We ran PBE on a (110) film of LuAuSn (about 7 Å thick, with Zn for the outermost Au) (remark: doubtful: the gap is so narrow that the bands may be crossed or inverted) and found that its calculated VBM–CBM gap is 0.14 eV.

We ran PBEsol on TiV2Fe3 (P-3m1) and found that its ρ is 7.487 g/cm3, its average nearest-neighbor distance ⟨dNN⟩ is 2.446 Å, its lattice parameter a is 4.046 Å, its unit-cell parameter c is 4.963 Å, its average distance between Ti and its 8 nearest neighbours is 2.485 Å and its average distance between V and its 8 nearest neighbours is 2.476 Å.

We ran LDA on Sn2SiGe7 (Cm) (remark: doubtful: it includes the strain energy of another functional's geometry) and found that its alloy formation enthalpy from the C2/m parent compounds SnGe4 and SnSi4 is 5.334 meV atom⁻¹.

We ran LDA on the (100) Y2Sc3N5 surface (C2/m) (t_film = 4.8 Å) and found that its work function Φ is 3.55 eV.

When a substitutional vanadium impurity at the Ti site in hafnium titanate (I-4m2) (on 1 of 5 sublattice sites) is calculated with PBEsol, the lattice parameter a is 3.877 Å, the unit-cell parameter c is 10.02 Å, the mean dopant-site bond length (CN = 6) is 1.938 Å and the change in average atomic volume is -0.595 %.

We ran PBE on neutral O at an interstitial site in TiRhCu2Al8 (P422) (24 atoms per supercell) and found that its average DOS within approximately ±0.4 eV of the Fermi level is 0.419 states/eV per atom.

We ran PBE on lutetium trifluoride (P-3m1) and found that its average volume per atom is 14.4 Å^3/atom.

When InAlGa2O6 (Cm) is calculated with PBE (remark: doubtful: it includes the strain energy of another functional's geometry), the alloy formation enthalpy from the Cm parent compounds InGa3O6 and InAl3O6 is 6.328 meV atom⁻¹.

When HP3-silicon disulfide is calculated with PBEsol, the lattice parameter a is 5.502 Å and the unit-cell parameter c is 8.605 Å. Experimentally, it has a = 5.42, c = 8.718 Å (X-ray diffraction).

We ran PBE+D3(BJ) on a two-dimensional (2D) nanosheet of Ga2SeS (P-3m1) (1-layer) and found that its formation energy is -0.57 eV/atom.

When the (001) surface of TaW2 (Fmmm) (13.6 Å film) is calculated with optB86b-vdW, the average DOS within approximately ±0.2 eV of the Fermi level is 0.630 states/eV per atom.

When a two-dimensional (2D) nanosheet of BiSbTe3 (P2/m) (N = 2 layers) is calculated with LDA, the ionization potential is 5.06 eV.

We ran PBE+D3(BJ) on the (010) surface of Sb4SeTe5 (Cm) (8.5 Å film) and found that its ionization potential is 4.62 eV.

When the (11-20) rhombohedral lanthanum cobalt oxide surface (t_film = 5.4 Å) is calculated with r2SCAN, the conduction band minimum below the vacuum level is 4.44 eV.

When the (110) sphalerite zinc(II) selenide surface (t_film = 8.1 Å) is calculated with PBEsol, the ionization potential is 5.70 eV. Measurements on it find an ionisation energy of 6.82 eV ((110) face, photothreshold).

We ran vdW-DF-cx on RuCoNi (P3m1) (remark: doubtful: it includes the strain energy of another functional's geometry) and found that its formation energy is 0.16 eV/atom.

We ran PBEsol on a neutral N self-interstitial in Ga3AlN3As (P3m1) (48 atoms per supercell) and found that its maximum host-atom displacement is 1.119 Å.

We ran MACE-MPA-0 (machine-learned potential) on Sr3ZrTiRuO9 (P3m1) and found that its shear modulus (VRH average) is 74.32 GPa, its Hill-averaged Young's modulus is 191.6 GPa, its highest phonon frequency at q = 0 for the cell used in the calculation is 780.5 1/cm, its Poisson's ratio (Voigt–Reuss–Hill average) is 0.289, its longitudinal wave speed cL in a polycrystal is 6.794 km s⁻¹ and its S-wave velocity of the polycrystalline material is 3.700 km s⁻¹.

When the (110) HfTiSi4 surface (F222) (t_film = 6.3 Å) is calculated with MACE-MPA-0 (machine-learned potential), the γ_surf is 1.98 J/m2.

We ran optB88-vdW on Pt6GeSi2 (P-6) and found that its average volume per atom is 15.4 Å^3/atom.

When Sc3AlInN5 (Cm) is calculated with PBEsol, the B0 is 207 GPa.

We ran MACE-MPA-0 (machine-learned potential) on Zn4SeTe3 (Amm2) and found that its B0 is 47 GPa.

When a neutral missing S atom (site 3 of 3) in diarsenic trisulfide (C2/m) (30 atoms per supercell) is calculated with LAK, the calculated widest DOS gap near the Fermi level EF is 0.961 eV and the calculated energy gap between occupied and unoccupied states is 0.961 eV. Experimentally, undoped As2S3 (amorphous) has an optical gap of 2.5 eV (absorption energy).

When the (11-20) MgZnO2 surface (P3m1) (t_film = 9.8 Å) is calculated with r2SCAN, the γ_surf is 1.34 J/m2.